Simulation summary

Experimentally, unstrained ZnSe (F-43m) has an electronic permittivity of 5.9 and a refractive index of 2.43 (IR window material). DFT-PBEsol predicts that zinc-blende ZnSe (biaxially strained by -2.25% in the (110) plane) (remark: doubtful) has a mean clamped-ion dielectric constant of 7.394 and a directionally averaged long-wavelength refractive index of 2.719.

DFT-PBE predicts that Ba2SnO4 in I4/mmm has a mean clamped-ion dielectric constant of 4.356, a directionally averaged long-wavelength refractive index of 2.087 and a birefringence Δn (n_e − n_o) of 0.024.

DFT-PBE gives trigonal C2 Si1 Zr1 in P3m1, no. 156 (+3% strain along [1-100], no Poisson relaxation) (remark: doubtful) a mean clamped-ion dielectric constant of 15.49 and a directionally averaged long-wavelength refractive index of 3.936.

Measurements on unstrained MgO (Fm-3m) find a refractive index of 1.7 (approximate). Measurements on unstrained MgO (rocksalt, Fm-3m) find an electronic permittivity of 2.94. DFT (LDA) predicts that rock-salt magnesium monoxide (uniaxial strain ∥ [111]: +3%) has a mean clamped-ion dielectric constant of 3.243, a directionally averaged long-wavelength refractive index of 1.801 and a birefringence Δn (n_e − n_o) of 0.017.

DFT-PBEsol predicts that trigonal Ga1 N2 Y1 in P3m1, no. 156 (remark: doubtful) has a mean clamped-ion dielectric constant of 7.347.

Experiment gives PbTiO3 (P4mm) an electronic permittivity of 7 (300 K) and a refractive index of 2.75 (tetragonal, at 589 nm). DFT-PBE gives tetragonal PbTiO3 (lead(II) titanate) in P4mm, no. 99 a mean clamped-ion dielectric constant of 7.398 and a directionally averaged long-wavelength refractive index of 2.720.

DFT (r2SCAN) predicts that tetragonal Br4 Cd3 F2 in I4/mmm, no. 139 has a mean clamped-ion dielectric constant of 3.044.

DFT-PBEsol gives rhombohedral Cd1 Li2 P2 Zn1 in R3m, no. 160 ((0001) biaxial strain, ε_∥ = +2%, ε_⊥ = 0) (remark: doubtful) a mean clamped-ion dielectric constant of 11.00 and a directionally averaged long-wavelength refractive index of 3.316.

Experiment gives LiI (NaCl type, Fm-3m) a refractive index of 1.955 (at 589 nm, 291 K). Experiment gives LiI (phase not stated) an electronic permittivity of 3.8 (square of refractive index). DFT (LDA) gives LiI in P63mc a mean clamped-ion dielectric constant of 3.211, a directionally averaged long-wavelength refractive index of 1.792 and a birefringence Δn (n_e − n_o) of 0.011.

r²SCAN+D3(BJ) gives HfZrO4 in Pc (+1% biaxial strain in the (010) plane) a mean clamped-ion dielectric constant of 4.681 and a directionally averaged long-wavelength refractive index of 2.164.

DFT-PBEsol predicts that trigonal Be1 Cd3 Se3 Te1 in P3m1, no. 156 (remark: doubtful) has a mean clamped-ion dielectric constant of 7.767 and a directionally averaged long-wavelength refractive index of 2.787.

DFT (r2SCAN) predicts that trigonal C2 Si1 Ti1 in P3m1, no. 156 (uniaxial strain ∥ [0001]: -1%) has a mean clamped-ion dielectric constant of 11.22 and a directionally averaged long-wavelength refractive index of 3.349.